{"compound": "orthorhombic PtSi", "system": "germanium-for-silicon substitution (Ge_Si), 12.5% Ge doping", "method": "DFT (PBEsol)", "lattice parameter a [Å]": 5.595, "cell parameter along the b axis [Å]": 3.618, "c-axis lattice parameter [Å]": 5.952, "average distance from the dopant site to its 8 nearest neighbors [Å]": 2.651, "volume change per atom [%]": 1.169}
{"compound": "orthorhombic GeMgN2", "expt.": "a = 5.494, b = 6.611, c = 5.166 Å (wurtzite-derived orthorhombic, powder, on the paper's own axes), density 4.41 g/cm³ (X-ray density, X-ray powder diffraction)", "method": "DFT (PBE)", "lattice parameter a [Å]": 5.550, "cell parameter along the b axis [Å]": 6.659, "c-axis lattice parameter [Å]": 5.223, "crystallographic density D_x [g/cm³]": 4.300, "mean NN distance [Å]": 1.929, "shortest interatomic distance d_min [Å]": 1.870}
{"compound": "PdTeSe", "space_group": "P3m1", "method": "DFT (PBE)", "lattice parameter a [Å]": 3.957, "c-axis lattice parameter [Å]": 5.019}
{"compound": "GeSi", "space_group": "P3m1", "method": "DFT (PBEsol)", "lattice parameter a [Å]": 3.913, "c-axis lattice parameter [Å]": 6.461}
{"compound": "Cr2O4Zn", "space_group": "I41/amd", "system": "indium-for-zinc substitution (In_Zn), substitution level 1/4", "method": "DFT (PBEsol)", "lattice parameter a [Å]": 5.958, "c-axis lattice parameter [Å]": 8.239, "average distance from the dopant site to its 4 nearest neighbors [Å]": 2.078, "volume change per atom [%]": 3.203}
{"compound": "Ga2SSe", "system": "arsenic-for-selenium substitution (As_Se) in a sheet, substitution level 1/8", "method": "DFT (PBE)", "lattice parameter a [Å]": 3.753, "cell parameter along the b axis [Å]": 6.493, "vertical height h between the lowest and highest atoms [Å]": 4.910, "average distance from the dopant site to its 3 nearest neighbors [Å]": 2.437, "relative change in area per atom [%]": 1.137}
{"compound": "AlCuTi", "space_group": "P3m1", "method": "DFT (PBE)", "lattice parameter a [Å]": 2.779, "c-axis lattice parameter [Å]": 6.728}
{"compound": "AgAuTa6", "space_group": "Pm-3", "system": "cadmium-for-silver substitution (Cd_Ag), substitution level 1/4", "method": "DFT (PBEsol)", "lattice parameter a [Å]": 5.186, "average distance from the dopant site to its 12 nearest neighbors [Å]": 2.917, "volume change per atom [%]": 0.409}
{"compound": "As2BiMg6Sb", "space_group": "Fmm2", "system": "silicon-for-arsenic substitution (Si_As), substitution level 1/10", "method": "DFT (PBE)", "lattice parameter a [Å]": 8.734, "cell parameter along the b axis [Å]": 9.399, "c-axis lattice parameter [Å]": 13.32, "average distance from the dopant site to its 6 nearest neighbors [Å]": 2.651, "volume change per atom [%]": -0.205}
{"compound": "Ag5O6Pb2", "space_group": "P-31m", "system": "aluminum-for-lead substitution (Al_Pb), 25% Al doping", "method": "DFT (PBE)", "lattice parameter a [Å]": 5.877, "c-axis lattice parameter [Å]": 6.439, "average distance from the dopant site to its 6 nearest neighbors [Å]": 1.993, "volume change per atom [%]": -6.766}
{"compound": "C2LiNa", "space_group": "C2", "system": "barium-for-sodium substitution (Ba_Na) (14-fold site), substitution level 1/6", "method": "DFT (PBE)", "lattice parameter a [Å]": 6.750, "cell parameter along the b axis [Å]": 6.588, "c-axis lattice parameter [Å]": 9.740, "average distance from the dopant site to its 14 nearest neighbors [Å]": 3.169, "volume change per atom [%]": 8.817}
{"compound": "AgF2Li", "space_group": "I-42d", "method": "DFT (PBE)", "lattice parameter a [Å]": 5.193, "crystallographic density D_x [g/cm³]": 4.589, "mean NN distance [Å]": 2.002, "average nearest-neighbor distance around Ag (CN = 4) [Å]": 2.382}
{"compound": "As2Pd2Sr", "space_group": "I4/mmm", "system": "yttrium-for-strontium substitution (Y_Sr), substitution level 1/5", "method": "DFT (r2SCAN)", "lattice parameter a [Å]": 4.366, "c-axis lattice parameter [Å]": 10.30, "average distance from the dopant site to its 16 nearest neighbors [Å]": 3.315, "volume change per atom [%]": -1.447}
{"compound": "WTi3C4", "space_group": "R-3m", "system": "B substituting for C (next to 3 Ti and 3 W), 1 in 16", "method": "DFT (PBEsol)", "lattice parameter a [Å]": 3.046, "c-axis lattice parameter [Å]": 29.95, "average distance from the dopant site to its 6 nearest neighbors [Å]": 2.185, "volume change per atom [%]": 0.517}
{"compound": "Mo4SSeTe6", "space_group": "Pm", "system": "antimony-for-tellurium substitution (Sb_Te) (site 1 of 6), 16.7% Sb doping", "method": "rev-vdW-DF2", "lattice parameter a [Å]": 5.987, "cell parameter along the b axis [Å]": 3.439, "c-axis lattice parameter [Å]": 13.63, "average distance from the dopant site to its 3 nearest neighbors [Å]": 2.754, "volume change per atom [%]": -2.038}
{"compound": "MoS3SeTi", "space_group": "P3m1", "system": "antimony-for-sulfur substitution (Sb_S) (site 3 of 3), substitution level 1/12", "method": "PBE+D3(BJ)", "lattice parameter a [Å]": 3.232, "c-axis lattice parameter [Å]": 12.42, "average distance from the dopant site to its 3 nearest neighbors [Å]": 2.925, "volume change per atom [%]": 2.534}
{"compound": "Ga8Se7S", "space_group": "P3m1", "system": "As substituting for Se (site 4 of 7), 14.3% As", "method": "PBE+D3(BJ)", "lattice parameter a [Å]": 3.769, "c-axis lattice parameter [Å]": 31.18, "average distance from the dopant site to its 3 nearest neighbors [Å]": 2.436, "volume change per atom [%]": -1.078}
{"compound": "AsGaInP", "space_group": "R3m", "system": "oxygen-for-phosphorus substitution (O_P) (next to 1 Ga and 3 In), substitution level 1/8", "method": "DFT (PBE)", "lattice parameter a [Å]": 4.107, "c-axis lattice parameter [Å]": 40.35, "average distance from the dopant site to its 4 nearest neighbors [Å]": 2.291, "volume change per atom [%]": -2.255}
{"compound": "Ca", "system": "film with its surfaces parallel to the (110) planes, slab thickness of about 10 Å", "method": "DFT (PBEsol)", "lattice parameter a [Å]": 3.846, "cell parameter along the b axis [Å]": 5.439, "mean NN distance [Å]": 3.810, "vertical height h between the lowest and highest atoms [Å]": 7.614}
{"compound": "orthorhombic GaLaO3", "space_group": "Pnma", "expt.": "a = 5.493 Å (powder XRD, on the paper's own axes), density 7.208 g/cm³ (perovskite, from unit-cell volume)", "method": "DFT (PBEsol)", "lattice parameter a [Å]": 5.501, "cell parameter along the b axis [Å]": 7.772, "c-axis lattice parameter [Å]": 5.504, "crystallographic density D_x [g/cm³]": 7.244, "mean NN distance [Å]": 2.064, "shortest interatomic distance d_min [Å]": 1.980}
{"compound": "Ga3AlAs2P2", "space_group": "P1", "system": "Cd substituting for Ga (site 3 of 3), 1 in 12", "method": "DFT (r2SCAN)", "lattice parameter a [Å]": 3.933, "cell parameter along the b axis [Å]": 6.858, "c-axis lattice parameter [Å]": 6.852, "average distance from the dopant site to its 4 nearest neighbors [Å]": 2.563, "volume change per atom [%]": 1.252}
{"compound": "SSiZr", "space_group": "P4/nmm", "system": "tin-for-zirconium substitution (Sn_Zr), (001)-oriented, in-plane biaxial strain of -2.4%, 1 of 8 sites doped", "method": "DFT (PBEsol)", "lattice parameter a [Å]": 3.438, "c-axis lattice parameter [Å]": 8.301, "average distance from the dopant site to its 9 nearest neighbors [Å]": 2.811, "volume change per atom [%]": 1.458}
{"compound": "C2HfTi", "space_group": "R-3m", "system": "niobium-for-titanium substitution (Nb_Ti), substitution level 1/7", "method": "DFT (PBE)", "lattice parameter a [Å]": 3.191, "c-axis lattice parameter [Å]": 15.59, "average distance from the dopant site to its 6 nearest neighbors [Å]": 2.230, "volume change per atom [%]": 0.604}
{"compound": "CoMnNiPd", "space_group": "Pmm2", "method": "DFT (PBEsol)", "lattice parameter a [Å]": 2.635, "cell parameter along the b axis [Å]": 3.560, "c-axis lattice parameter [Å]": 5.203, "crystallographic density D_x [g/cm³]": 9.491, "mean NN distance [Å]": 2.461, "shortest interatomic distance d_min [Å]": 2.412}